Compound	Space group	Case	Theory	Result	experiment
Mn2HgGa	P4/mmm	-	r2SCAN meta-GGA	average volume per atom 16.3 Å^3/atom	-
AlPtBiSe4	P21/m, No. 11	-	r²SCAN+rVV10	average volume per atom 25.1 Å^3/atom	-
cobalt fluoride (CoF2)	Pbcn, No. 60	-	r²SCAN+U	bulk elastic modulus 106 GPa	CoF2 (P42/mnm): bulk modulus = 104 GPa (at room temperature, by x-ray diffraction under pressure)
W6VTa4Hf2	R-3m, No. 166	-	r2SCAN meta-GGA	average volume per atom 17.7 Å^3/atom	-
MoYSbO7	P-1, No. 2	-	r²SCAN+rVV10	average volume per atom 12.2 Å^3/atom	-
Al4NiCo2	P4/mmm, No. 123	-	r2SCAN meta-GGA	bulk elastic modulus 138 GPa	-
Sc2CuO4	I41/amd, No. 141	-	r2SCAN meta-GGA	formation enthalpy -2.80 eV atom⁻¹	-
ZrBa3O5	P2/c, No. 13	-	r2SCAN meta-GGA	ρ_calc 5.95 g/cc; decomposition energy (negative if stable) 8 meV atom⁻¹; cohesive energy per atom 6.12 eV atom⁻¹	-
TcGaLaBaO6	R3, No. 146	-	HSE06 hybrid DFT	net magnetic moment μ 0.15 Bohr magnetons per atom	-
Zr2SiN4	Pbam, No. 55	-	r2SCAN meta-GGA	formation enthalpy -1.41 eV atom⁻¹	-
Fe2NiSiO6	P-1, No. 2	-	HSE06 hybrid DFT	formation enthalpy -2.04 eV atom⁻¹	-
Mo2Fe3Si	P4332	(110) surface	r2SCAN meta-GGA	electron work function 4.35 eV	-